Formula; Space group; Case; Theory; Result; measured
monoclinic SnMoO4; C2; -; HSE06 hybrid DFT; calculated lowest direct bandgap 3.63 eV; -
orthorhombic TaNSe; Pmmn; -; B3LYP; net spin moment 0.0 μB/atom; -
triclinic K2NiC25N(PF6)F4; P1; -; HSE06 hybrid DFT; calculated lowest direct bandgap 0.31 eV; -
hexagonal RbRaAs; P63/mmc; -; HSE06 hybrid DFT; calculated lowest direct bandgap 0.90 eV; -
orthorhombic RbTlI2Br2; Ama2; -; GW (G0W0 from r2SCAN); calculated E_g 4.3 eV; -
HgMn2Te2; I4/mmm; -; r2SCAN+rVV10; "modulus of rigidity (G) 11 GPa; E 27 GPa"; -
cubic Sr3Fe4O9; Im-3; -; r2SCAN+U; "magnetisation with non-collinear order allowed 0.00 T; ΔE = E(FM) − E(lowest order, noncollinear included) 275 meV per magnetic atom"; -
(3 3 1) cubic PtZnSi surface; F-43m; -; r2SCAN meta-GGA; surface energy σ 1.1 J m-2; -
rhombohedral NiInO3; R3; -; r2SCAN+U; formation energy -1.4 eV/atom; -
(1 1 0) cubic TiMnOsAl surface; F-43m; -; r2SCAN+rVV10; surface energy σ 2.5 J m-2; -
Ti4ON3; Pm-3m; -; r2SCAN meta-GGA; formation energy -2.1 eV/atom; -
zinc-blende CrN; -; -; r2SCAN meta-GGA; average volume per atom 11 Å^3/atom; CrN (Fm-3m): volume 8.92 Å³/atom (diffraction)
(12-32) rhombohedral Hf2MnAl3 surface; R-3m; -; r2SCAN meta-GGA; surface energy σ 2.0 J m-2; -
tetragonal Ni2Au; P4/nmm; -; r2SCAN meta-GGA; "crystal density 13.45 g/cm^3; signed distance to the hull of all other phases (positive above) 80 meV atom⁻¹; cohesive energy E_c 4.16 eV/atom; DOS(E_F) 0.70 per eV per atom"; -
Sr3YGaN4; P-1; no spin; r2SCAN meta-GGA; calculated E_g 0.9 eV; -
Mn2F7; Cmmm; -; r2SCAN+U; formation energy -2.6 eV/atom; -
(10-11) rhombohedral Mn2Fe2Co surface; R-3m; -; r2SCAN meta-GGA; vacuum work function 3.8 eV; -
orthorhombic CsRbKAuPb3Sn; Pmn21; -; r2SCAN+rVV10; average volume per atom 39 Å^3/atom; -
trigonal NaMgAlIrO6; P312; -; r2SCAN+rVV10; compression modulus 65 GPa; -
Fe7As17; C2/m; -; r2SCAN meta-GGA; average volume per atom 16 Å^3/atom; -
Cu2MnV3S8; R3m; -; r2SCAN+rVV10; "site magnetic moment (max.) 3.37 Bohr magnetons; saturation magnetization 0.40 T; absolute value of the spin polarization at E_F 96 %; E(lowest non-FM order) − E(FM) 28.5 meV per magnetic atom"; -
cubic Cr3Ru4Zn; Im-3m; -; r2SCAN meta-GGA; average volume per atom 13 Å^3/atom; -
hexagonal GaGeBi2; P63/mmc; -; r2SCAN+rVV10; formation energy 0.2 eV/atom; -
tetragonal CrCo7Ga16; P4/mmm; -; r2SCAN meta-GGA; "crystal density 7.66 g/cm^3; signed distance to the hull of all other phases (positive above) 57 meV atom⁻¹; cohesive energy E_c 3.55 eV/atom; DOS(E_F) 0.36 per eV per atom"; -
tetragonal Sc3TiMnP5; P4/nmm; -; r2SCAN+rVV10; "crystal density 3.64 g/cm^3; signed distance to the hull of all other phases (positive above) 123 meV atom⁻¹; cohesive energy E_c 5.16 eV/atom; DOS(E_F) 0.28 per eV per atom"; -
orthorhombic BaAgZnO3; Cmc21; -; r2SCAN meta-GGA; average volume per atom 15 Å^3/atom; -
hexagonal Cr5Si3; P63/mcm; -; GGA-PBEsol; compression modulus 222 GPa; -
monoclinic V2MoO4; Cc; -; r2SCAN+U; "modulus of rigidity (G) 93 GPa; E 240 GPa"; -
triclinic MgPdC; P1; -; r2SCAN meta-GGA; formation energy -0.4 eV/atom; -
tetragonal Ni2Cu9P4; I4/m; no spin; r2SCAN+rVV10; calculated E_g 0.0 eV; -
orthorhombic BiRhO3; Cmcm; -; r2SCAN+rVV10; average volume per atom 12 Å^3/atom; -
LiV6OF23; Cm; -; r2SCAN+U+rVV10; "site magnetic moment (max.) 0.75 Bohr magnetons; saturation magnetization 0.00 T; E(lowest non-FM order) − E(FM) -43 meV per magnetic atom"; -